Simulation summary

With r2SCAN+U ΔSCF, scaled to measurement, we obtain for Li<sub>2</sub>Sr<sub>2</sub>ScGaN<sub>4</sub> [P2<sub>1</sub>, #4] an est. first 4f-to-5d transition energy of Ce(III) in absorption of 1.84 eV.
With band alignment (HSE06, as a correction to r2SCAN+rVV10), we obtain for the GaVI<sub>2</sub>Br(010) surface [Cmcm, #63] (remark: about 0.6 eV more on a face of like energy; the crystal distorts in a learned potential) a HSE06 conduction band offset at the most stable surface relative to Si of 0.54 eV.
Calculations on CeTh<sub>3</sub>O<sub>8</sub> [I-43m, #217] with r²SCAN yield a net magnetization of 0.0 μB per atom.
With r2SCAN+rVV10, we obtain for CsMgTeF [P-42m] a net magnetization of 0.0 μB per atom.
Calculations on La<sub>2</sub>ThScNi<sub>4</sub> [Pm, #6] with r²SCAN yield a bulk modulus B of 76 GPa.
Calculations on Mo<sub>3</sub>Ga<sub>2</sub>B<sub>4</sub> [Immm, #71] with r²SCAN yield a crystal density of 8.18 g/cm^3, a decomposition energy (negative if stable) of 83 meV per atom, a crystal binding energy relative to isolated atoms of 5.57 eV/atom and a density of states at the Fermi level of 0.29 per eV per atom.
With r²SCAN, we obtain for MoIrPt<sub>7</sub> [Fmm2, #42] a formation energy from the elements of -0.2 eV/atom.
With r²SCAN, we obtain for Y2C electride [R-3m] a formation energy from the elements of -0.4 eV/atom.
With r²SCAN, we obtain for Ca<sub>2</sub>Pd<sub>2</sub>Sb [P4/mbm, #127] a G-modulus of 21 GPa and an elastic modulus of 57 GPa.
With HSE06+D3, we obtain for GeAsSe [Pnna, #52] an atomic volume of 24 Å^3/atom. Experimentally, it has a volume of 24.94 Å³/atom (diffraction).
Calculations on CaLaMgPN<sub>4</sub> [I-4, #82] with r²SCAN yield a G-modulus of 48 GPa and an elastic modulus of 129 GPa.
With r2SCAN+rVV10, we obtain for Ac2SbAs [R-3m] a crystal density of 7.54 g/cm^3, a decomposition energy (negative if stable) of 16 meV per atom and a crystal binding energy relative to isolated atoms of 5.01 eV/atom.
With a hydrogen-like model (on r2SCAN+rVV10's band mass), we obtain for an interstitial H atom (H<sub>i</sub>) in LiAs<sub>3</sub>O<sub>8</sub> [C2/c, #15] (remark: a hydrogen-like estimate) an E<sub>C</sub> − E<sub>D</sub> of interstitial hydrogen (DD-RSH-CAM) of 0.03 eV and a deepest defect level from the nearest band edge (DD-RSH-CAM) of 0.03 eV.
Calculations on ZnNi3O7 [R-3] with r2SCAN+U yield an atomic volume of 10 Å^3/atom.
With an optimally tuned hybrid with spin-orbit coupling, we obtain for Mg<sub>2</sub>As<sub>2</sub>O<sub>7</sub> (magnesium pyroarsenate) [P2<sub>1</sub>/c, #14] a calculated E<sub>gap</sub> of 6.5 eV.
With r2SCAN+rVV10, we obtain for BaSrMg<sub>4</sub>Mn<sub>2</sub>Rh<sub>3</sub>Pd<sub>4</sub> [Cm, #8] a formation energy from the elements of -0.5 eV/atom.